DFT results

With r2SCAN+D4, we obtain for MgB2H8 [No. 102] (biaxially strained by +0.5% in the (100) plane) a hole mass (harmonic mean over directions) of 1.939 m_e, an energy relative to the unstrained cell of -0.001 meV/atom and a mean in-plane stress, positive in tension of 0.205 GPa. With MS2, we obtain for CuGaSeTe [I212121] (+2% biaxial strain in the (001) plane) a theoretical smallest direct gap of 0.408 eV. Experimentally, CuGaSeTe (I-42d) has a band gap of 1.4 eV (film, optical transmittance and reflectance). With r²SCAN, we obtain for beta-AlCo (under 2.5 GPa) (remark: doubtful) a mean Fermi velocity of 3.028 10⁵ m/s. Calculations on the Au-Cd-In-Sn compound Au2CdInSn [No. 187] with PBE+D3(BJ) yield a volume of 23 Å³ per atom. With rev-vdW-DF2, we obtain for ordered W0.5Mo0.5N [No. 44] (under uniaxial strain of +1% in the [010] direction) a theoretical band gap of 0.0 eV. With PBEsol+SOC, we obtain for a two-dimensional crystal of WSSe an electron effective mass of 0.59 electron masses. With GGA-PBE, we obtain for the tungsten titanium oxide WTiO4 [No. 14] (under uniaxial strain of -1% in the [100] direction) a longest distance from Ti to its first shell of neighbours of 2.039 Å and a mean transverse strain of 0.441 %. Calculations on TaVSe5 [Pm] with GLLB-SC yield a theoretical smallest direct gap of 0.766 eV.